Q: What does PBEsol give for YbNiIn2 (Cmcm)?
A: The density of states within about 0.2 eV of the Fermi level is 2.178 states/eV per atom.

Q: What does PBEsol+DMFT give for orthorhombic intermetallic Fe₄Co₂PtNi₃ (Amm2) (P = 12 GPa)?
A: The largest lasting moment of a d shell in the paramagnet is 2.209 μB and the largest instantaneous moment of a d shell is 2.567 μB.

Q: What does HSE06+D3 give for triclinic C₃₄H₄₄ (P-1) (P = 1.5 GPa)?
A: The longest distance from H to its first shell of neighbours is 1.097 Å and the change in volume is -8.877 %.

Q: What does N12 give for tetragonal yttrium silver selenide (Y₅AgSe₈) (I-4)?
A: The computed band gap is 1.51 eV.

Q: What does r2SCAN+D3(BJ) give for orthorhombic TiMo₃Se₆Te₂ (Imm2) (P = 2 GPa)?
A: The longest distance from Ti to its first shell of neighbours is 2.574 Å and the change in volume is -4.324 %.

Task: estimate the HSE06 result for beta-CuGaO₂.
Answer: volume 12.0 Å³/atom
Experimentally, it has a volume of 11.90 Å³/atom (293 K, diffraction).

Task: estimate the MACE-MPA-0+D3(BJ) (machine-learned potential) result for tetragonal scandium aluminum gallium nitride (ScAl₂Ga₂N₅) (I-4m2) ((001) in-plane biaxial strain of +1%).
Answer: energy relative to the unstrained cell 1.314 meV/atom and mean in-plane stress, positive in tension 1.786 GPa

Task: estimate the BEEF-vdW result for trigonal molybdenum platinum nickel silicide (Mo₃Pt₂NiSi₃) (P3m1).
Answer: density of states within about 0.2 eV of the Fermi level 0.682 states/eV per atom

Task: estimate the HSE06 result for GeSc2Te4 (I-4) (on the lattice of GeIn2Te4).
Answer: mean distance to the nearest neighbour 2.806 Å and mean distance from the Sc site to its 4 nearest neighbours 2.797 Å

Q: What does MACE-MPA-0 (machine-learned potential) give for orthorhombic MgCd₃SeTe₃ (Amm2)?
A: The shear modulus (Hill average) is 12.52 GPa, the Young's modulus (Hill average) is 33.57 GPa, the Poisson's ratio (Hill average) is 0.341, the longitudinal speed of sound in a polycrystal is 3.233 km/s, the transverse speed of sound in a polycrystal is 1.589 km/s and the elastic Debye temperature is 163.3 K.

Q: What does r²SCAN give for trigonal CaGeSeO₆ (P312) (remark: doubtful)?
A: The hole mass (harmonic mean over directions) is 5.792 m_e.

Task: estimate the MS0 result for monoclinic Ga₄NAs₃ (Cm) ([010], [100] shear strain component = +2.25%).
Answer: density of states within about 0.2 eV of the Fermi level 0.034 states/eV per atom

Q: What does rev-vdW-DF2 give for monoclinic TaRe₃S₅Te₃ (Pm)?
A: The volume is 20.8 Å³/atom.

Task: estimate the PET-OMAD-S+D3(BJ) (machine-learned potential) result for delafossite AgInO₂ ((11-20) in-plane biaxial strain of -3%).
Answer: energy relative to the unstrained cell 21.92 meV/atom and mean in-plane stress, positive in tension -8.279 GPa

Q: What does r2SCAN+rVV10 give for tetragonal intermetallic MgZrCoRh (P-42m) (lattice fixed to that of MgZrRuRh)?
A: The density of states within about 0.4 eV of the Fermi level is 0.410 states/eV per atom.

Q: What does r²SCAN give for CrV2MoN4 (P-3m1) (+1% biaxial strain in the (0001) plane)?
A: The volume is 8.9 Å³/atom.